Calculated properties

PBE run on cubic zirconium mononitride finished: C44 = 121.4 GPa [observed: C44 138 GPa (295 K, neutron scattering)]
PET-OMAD-S (machine-learned potential) run on ZnB12C2 (R-3m) finished: C44 = 135.8 GPa, Hill-averaged Poisson ratio = 0.134, isotropic aggregate V_P = 12.00 km/s, S-wave velocity of the polycrystalline material = 7.798 km/s, Debye temperature from elastic wave velocities = 1289 K
MACE-MPA-0 (machine-learned potential) run on Cd2HfSnO6 (R3) finished: C44 = 38.50 GPa, Hill-averaged Poisson ratio = 0.357, isotropic aggregate V_P = 4.971 km/s, S-wave velocity of the polycrystalline material = 2.342 km/s, Debye temperature from elastic wave velocities = 329.6 K
PET-OMat-S (machine-learned potential) run on NbMoCo6 (P-6m2) finished: C44 = 101.9 GPa, Hill-averaged Poisson ratio = 0.282, isotropic aggregate V_P = 6.254 km/s, S-wave velocity of the polycrystalline material = 3.444 km/s, Debye temperature from elastic wave velocities = 502.6 K
PET-OMat-S (machine-learned potential) run on Ta2W3N5 (P-6m2) finished: C44 = 104.6 GPa, Hill-averaged Poisson ratio = 0.308, isotropic aggregate V_P = 5.936 km/s, S-wave velocity of the polycrystalline material = 3.128 km/s, Debye temperature from elastic wave velocities = 473.7 K
PET-OMat-S (machine-learned potential) run on NiAl (P4/mmm), on the lattice of TiAl finished: C44 = 11.14 GPa, Hill-averaged Poisson ratio = 0.242, isotropic aggregate V_P = 3.829 km/s, S-wave velocity of the polycrystalline material = 2.233 km/s, Debye temperature from elastic wave velocities = 291.3 K [observed: unstrained NiAl (Pm-3m): Poisson's ratio 0.318 (ultrasonic pulse-echo)]
PET-OMAD-S (machine-learned potential) run on lonsdaleite germanium finished: C44 = 37.02 GPa
PET-OMat-S (machine-learned potential) run on ordered Ta0.5Nb0.5Ru (P4/mmm) finished: C44 = 68.56 GPa, Hill-averaged Poisson ratio = 0.350, isotropic aggregate V_P = 5.160 km/s, S-wave velocity of the polycrystalline material = 2.477 km/s, Debye temperature from elastic wave velocities = 327.9 K
PET-MAD-S 1.6+D3(BJ) (machine-learned potential) run on In4Te2SeS (P3m1) finished: C44 = 8.81 GPa
PET-OMat-S (machine-learned potential) run on Mg3Hg3S5Se (P3m1) finished: C44 = 15.27 GPa, Hill-averaged Poisson ratio = 0.347, isotropic aggregate V_P = 3.861 km/s, S-wave velocity of the polycrystalline material = 1.869 km/s, Debye temperature from elastic wave velocities = 212.3 K
MACE-MPA-0 (machine-learned potential) run on AuInO2 (R-3m) finished: C44 = 27.90 GPa, Hill-averaged Poisson ratio = 0.345, isotropic aggregate V_P = 4.142 km/s, S-wave velocity of the polycrystalline material = 2.016 km/s, Debye temperature from elastic wave velocities = 270.1 K
PBE run on NbPtSi (F-43m) finished: C44 = 35.03 GPa, Hill-averaged Poisson ratio = 0.424, isotropic aggregate V_P = 4.724 km/s, S-wave velocity of the polycrystalline material = 1.711 km/s, Debye temperature from elastic wave velocities = 220.1 K
PET-MAD-S 1.6 (machine-learned potential) run on ZrHfSiN (R3m) finished: C44 = 88.30 GPa, Hill-averaged Poisson ratio = 0.277, isotropic aggregate V_P = 5.731 km/s, S-wave velocity of the polycrystalline material = 3.185 km/s, Debye temperature from elastic wave velocities = 425.4 K
MACE-MPA-0 (machine-learned potential) run on Ga3Al2P3Bi2 (R3m) finished: C44 = 20.47 GPa
PBE run on ZrCu2Ag (Fm-3m) finished: C44 = 63.71 GPa, Hill-averaged Poisson ratio = 0.367, isotropic aggregate V_P = 4.473 km/s, S-wave velocity of the polycrystalline material = 2.051 km/s, Debye temperature from elastic wave velocities = 273.8 K
PET-OMAD-S (machine-learned potential) run on Pt2NBr (P-4m2) finished: C44 = 16.95 GPa, Hill-averaged Poisson ratio = 0.398, isotropic aggregate V_P = 3.564 km/s, S-wave velocity of the polycrystalline material = 1.469 km/s, Debye temperature from elastic wave velocities = 195.5 K
MACE-MPA-0 (machine-learned potential) run on Ge5Si9 (R3m) finished: C44 = 39.56 GPa, Hill-averaged Poisson ratio = 0.262, empirical-model Hv = 6.903 GPa, isotropic aggregate V_P = 6.433 km/s, S-wave velocity of the polycrystalline material = 3.656 km/s, Debye temperature from elastic wave velocities = 436.1 K
MACE-MPA-0+D3(BJ) (machine-learned potential) run on Ga5BN6 (R3) finished: C44 = 83.54 GPa, Hill-averaged Poisson ratio = 0.257, empirical-model Hv = 15.45 GPa, isotropic aggregate V_P = 7.223 km/s, S-wave velocity of the polycrystalline material = 4.130 km/s, Debye temperature from elastic wave velocities = 629.3 K
PET-MAD-S 1.6 (machine-learned potential) run on Ta3WC4 (R-3m) finished: C44 = 214.1 GPa, Hill-averaged Poisson ratio = 0.275, isotropic aggregate V_P = 5.667 km/s, S-wave velocity of the polycrystalline material = 3.155 km/s, Debye temperature from elastic wave velocities = 471.8 K
SevenNet-l3i5 (machine-learned potential) run on NaLiTa2O6 (R3) finished: C44 = 58.15 GPa, Hill-averaged Poisson ratio = 0.241, isotropic aggregate V_P = 5.249 km/s, S-wave velocity of the polycrystalline material = 3.067 km/s, Debye temperature from elastic wave velocities = 446.0 K
PBEsol run on Na (elemental sodium) (Im-3m) finished: C44 = 6.31 GPa, Hill-averaged Poisson ratio = 0.340 [observed: C44 4.2 GPa (cubic, single crystal, 298 K, adiabatic), Poisson's ratio 0.315 (bcc, 90 K)]
GFN1-xTB (tight binding) run on Ge3Si (P-4m2) finished: C44 = 42.89 GPa, Hill-averaged Poisson ratio = 0.288, empirical-model Hv = 5.411 GPa, isotropic aggregate V_P = 5.286 km/s, S-wave velocity of the polycrystalline material = 2.885 km/s, Debye temperature from elastic wave velocities = 333.4 K
PBEsol run on trigonal tellurium finished: C44 = 45.77 GPa, Hill-averaged Poisson ratio = 0.235, isotropic aggregate V_P = 3.206 km/s, S-wave velocity of the polycrystalline material = 1.887 km/s, Debye temperature from elastic wave velocities = 196.0 K [observed: C44 32.7 GPa (trigonal, single crystal, 298 K), Poisson's ratio 0.33 (hexagonal), longitudinal speed of sound 2610 m/s, transverse speed of sound 1.41 km/s (polycrystal, 98% dense, ultrasonic pulse-echo), Debye temperature 153 K (low-temperature value)]
PET-OMat-S (machine-learned potential) run on La6AlPb (P4/mmm) finished: C44 = 25.02 GPa
RPBE+D3 run on wurtzite indium(III) antimonide (remark: doubtful) finished: C44 = 15.30 GPa, Hill-averaged Poisson ratio = 0.302, empirical-model Hv = 2.726 GPa, isotropic aggregate V_P = 3.397 km/s, S-wave velocity of the polycrystalline material = 1.808 km/s, Debye temperature from elastic wave velocities = 182.9 K [observed: InSb (F-43m): microindentation hardness 220 kgf/mm², longitudinal speed of sound 3.59 km/s (293 K), transverse speed of sound 1.91 km/s (293 K); InSb (sphalerite, F-43m): Poisson's ratio 0.27, Debye temperature 204 K (300 K)]
PBEsol run on Zn2Ge (Fm-3m) finished: C44 = 20.03 GPa, Hill-averaged Poisson ratio = 0.402, isotropic aggregate V_P = 3.780 km/s, S-wave velocity of the polycrystalline material = 1.528 km/s, Debye temperature from elastic wave velocities = 198.5 K
PET-OMat-S (machine-learned potential) run on C4Si (R-3m) finished: C44 = 239.9 GPa, Hill-averaged Poisson ratio = 0.147, empirical-model Hv = 38.92 GPa, isotropic aggregate V_P = 13.73 km/s, S-wave velocity of the polycrystalline material = 8.829 km/s, Debye temperature from elastic wave velocities = 1465 K
PBEsol run on ordered Cd0.5Zn0.5O (P3m1) (remark: doubtful) finished: C44 = 16.62 GPa, Hill-averaged Poisson ratio = 0.408, isotropic aggregate V_P = 4.864 km/s, S-wave velocity of the polycrystalline material = 1.919 km/s, Debye temperature from elastic wave velocities = 269.0 K
MACE-MPA-0 (machine-learned potential) run on MnCuHg2 (P4/mmm) finished: C44 = 36.21 GPa, Hill-averaged Poisson ratio = 0.386, isotropic aggregate V_P = 3.008 km/s, S-wave velocity of the polycrystalline material = 1.296 km/s, Debye temperature from elastic wave velocities = 167.4 K
PET-OMat-S (machine-learned potential) run on Na2PbSn (P6_3/mmc) finished: C44 = 5.38 GPa, Hill-averaged Poisson ratio = 0.420
PET-MAD-S 1.6 (machine-learned potential) run on lonsdaleite (carbon) finished: C44 = 438.5 GPa, Hill-averaged Poisson ratio = 0.064, empirical-model Hv = 74.51 GPa, isotropic aggregate V_P = 17.32 km/s, S-wave velocity of the polycrystalline material = 11.82 km/s, Debye temperature from elastic wave velocities = 2154 K [observed: C (diamond, Fd-3m): Poisson's ratio 0.069 (polycrystal, CVD), Knoop hardness 7000 kgf/mm² (natural), longitudinal speed of sound 18.21 km/s (derived from measured elastic constants), transverse speed of sound 12.8 km/s, Debye temperature 1860 K (approximate value)]
LDA run on Cu (Fm-3m) finished: C44 = 98.26 GPa, Hill-averaged Poisson ratio = 0.348, isotropic aggregate V_P = 5.293 km/s, S-wave velocity of the polycrystalline material = 2.556 km/s, Debye temperature from elastic wave velocities = 385.2 K [observed: C44 75.4 GPa (cubic, single crystal, 298 K), Poisson's ratio 0.35 (annealed), longitudinal speed of sound 4.726 km/s (298 K), transverse speed of sound 2300 m/s (fcc), Debye temperature 343 K (compiled low-temperature limit)]